DFT results

Crystal	Space group	System	Theory	Remark	Result	experimental value
trigonal C₂Sn₂Ta₂Ti	P3̄m1, No. 164	(0001) surface plane	r2SCAN	-	work function 4.93 eV	-
ZnBe4Se4S	P21	-	r2SCAN+rVV10	-	hole mass in the lightest direction 0.78 mₑ; hole mass in the heaviest direction 1.34 mₑ; distance from the holes' edge to the other spin's 0.00 eV; holes' distance to the next band at their edge 0.02 eV	-
triclinic BO₄Pa	P1̄, No. 2	(100) surface plane	r2SCAN+rVV10	-	ionization potential 7.42 eV	-
monoclinic BaC₂F₆O₆S₂	C2/c, No. 15	-	r2SCAN+rVV10	-	barrier to sliding 3.43 meV/Å²; barrier to sliding, at the harder gap if there are two 3.43 meV/Å²	-
hexagonal Ag₃In	P6₃/mmc, No. 194	-	r2SCAN	-	density 9.92 g/cm³; cohesive energy 2.81 eV/atom; states at Fermi level 0.311 per eV per atom	-
hexagonal As₃BO₁₂Sc₂	P6₃/m, No. 176	-	r2SCAN	-	shear modulus 34 GPa; Young's modulus 85 GPa	-
rhombohedral GdO	R3̄m, No. 166	-	r2SCAN+rVV10	-	energy of formation -3.07 eV per atom	-
Sr4Ta4O13(O2)	Cm	-	r2SCAN+rVV10	-	energy of formation -3.19 eV per atom	-
orthorhombic PtSnTe	Pca2₁, No. 29	-	r2SCAN+rVV10	-	shear modulus 62 GPa; Young's modulus 157 GPa	-
epsilon-FeSi-type NiSi	-	-	r2SCAN	-	volume 11.1 Å³ per atom	NiSi (Pnma): volume = 12.10 Å³/atom (diffraction)
trigonal Ba₂NiPt₂	P3̄m1, No. 164	-	r2SCAN	-	largest atomic moment 0.71 μB; magnetisation 0.00 T; size of the spin polarisation at Fermi level 0.00 %; lead of parallel spins over the best other order -18 meV per magnetic atom	-
orthorhombic C₄Ti₃V	Cmmm, No. 65	isolated Cu impurity	r2SCAN	-	heat of solution of Cu 2.52 eV; heat of solution of Cu at saturation 2.52 eV; change of volume by one atom of Cu 9.6 Å³; excess of the heat at saturation over that from the element 0.00 eV	-
monoclinic La₁₀O₂₁Zn₆	Pm, No. 6	-	r2SCAN+U	-	net moment 0.00 μB per atom	-
orthorhombic InO₅SbZn	Cmc2₁, No. 36	-	HSE06	-	computed least direct gap 3.01 eV; computed band gap with spin-orbit coupling 2.78 eV	-
tetragonal Ga₂O₆Sr₃	I4/mmm, No. 139	(001) surface plane	the study of adsorption in HSE06+D4 (starting from r2SCAN's structures)	at this coverage	adsorption energy of H by HSE06+D4 0.93 eV	-
tetragonal AsGaO₄	I4̄, No. 82	-	HSEsol	-	computed least direct gap 6.09 eV; computed band gap with spin-orbit coupling 5.80 eV; density 3.53 g/cm³; energy above competing phases 6 meV/atom	AsGaO4 (hexagonal, P3121): density = 4.2 g/cm³
cubic ClIn	Pm3̄m, No. 221	(100) surface plane	r2SCAN+rVV10	may be polar	surface energy 0.77 J/m²	-
rhombohedral Co₃Fe₄	R3̄m, No. 166	-	r2SCAN	-	shear modulus 107 GPa; Young's modulus 273 GPa	-
Na2Ta5N8	P2/m	(102) surface	r2SCAN	-	work function 2.63 eV	-
trigonal Ge₂Sr	P3̄m1, No. 164	-	r2SCAN+rVV10	-	density 5.16 g/cm³; energy above competing phases -51 meV/atom; cohesive energy 3.95 eV/atom; states at Fermi level 0.10 per eV per atom	-
monoclinic Ag₂In₂SeTe₃	C2, No. 5	-	r2SCAN+rVV10	-	bulk modulus 46 GPa	-
tetragonal Be₈Cu₇Ni₂Pb	P4/nmm, No. 129	-	PBEsol	-	bulk modulus 113 GPa	-
monoclinic La₄Pd₂Te₈Th	C2, No. 5	-	G0W0 with spin-orbit coupling	-	computed band gap 1.12 eV	-
Li4GeSe4	Pnma	-	an optimally tuned hybrid with spin-orbit coupling	-	computed band gap 3.32 eV	-
Zr13Hg6N8	P-3m1	-	r2SCAN	-	volume 16.3 Å³ per atom	-
orthorhombic AlBi₃O₆	Cmc2₁, No. 36	-	r2SCANh	-	energy of formation -1.68 eV per atom	-
Ba4Al6O13	I-43m	-	r2SCAN	-	net moment 0.00 μB per atom	-
monoclinic AlLiSe₂SiTe₂	C2, No. 5	(100) surface plane	r2SCAN+rVV10	-	ionization potential 5.90 eV	-
monoclinic O₁₇W₆	P2/m, No. 10	-	r2SCAN	-	volume 13.9 Å³ per atom	-
orthorhombic Ag₂Al₆AsP₃S₄	Pmc2₁, No. 26	-	r2SCAN	-	shear modulus 29 GPa; Young's modulus 78 GPa	-
tetragonal Cu₂KO₄P	I4/mcm, No. 140	-	HSE06	-	volume 16.8 Å³ per atom	-
monoclinic Ac₂S₇Si₂	P2₁/c, No. 14	-	HSE06	-	computed band gap 3.64 eV	-